DFT results

With DSH, we obtain for As substituting for Sb in SrBeSbH in P3m1 (1 in 9) a computed largest energy gap near the Fermi level of 2.114 eV and a computed E_LUMO − E_HOMO of 2.114 eV.
Calculations on a neutral Cl vacancy in LuSb2O4Cl in P4/mmm (32-atom cell) with HSE06 yield a computed largest energy gap near the Fermi level of 1.586 eV and a computed E_LUMO − E_HOMO of 0.000 eV.
With r2SCAN, we obtain for the Ga_{Zn} defect (site 3 of 6) in trigonal Mg2Zn6S5Se3 in P3m1, no. 156 (1-in-18 replacement) (remark: doubtful: the moment doesn't fit the electron count, so bands are partly filled on this k-mesh) a computed largest energy gap near the Fermi level of 1.465 eV and a computed E_LUMO − E_HOMO of 0.000 eV.
With LDA, we obtain for CaAg2Se2 in P-3m1 a computed largest energy gap near the Fermi level of 0.336 eV and a computed E_LUMO − E_HOMO of 0.336 eV.
With DD-r2SCANH, we obtain for a neutral Ti vacancy in ZnTiF6 in P-31c (48-atom cell) (remark: doubtful) a computed largest energy gap near the Fermi level of 5.975 eV.
Calculations on S substituting for Se (4-fold site) in BaSe3 in Cmcm (16.7% S) with HISS yield a computed largest energy gap near the Fermi level of 1.686 eV and a computed E_LUMO − E_HOMO of 1.686 eV. In the lab, undoped BaSe3 (P-421m) shows a band gap of 1.6 eV (powder, optical absorption edge).
Calculations on the C_{N} defect (site 5 of 6) in monoclinic ScIn4GaN6 in Cm, no. 8 (1-in-18 replacement) with HSE06 yield a computed largest energy gap near the Fermi level of 1.477 eV, a computed E_LUMO − E_HOMO of 1.477 eV, a net spin magnetisation per cell of 1 μ_B and a maximum spin magnetic moment on a single atom of 0.545 μ_B.
Calculations on rhombohedral ScAl2GaO6 in R3, no. 146 with PBEsol yield a computed largest energy gap near the Fermi level of 4.658 eV and a computed E_LUMO − E_HOMO of 4.658 eV.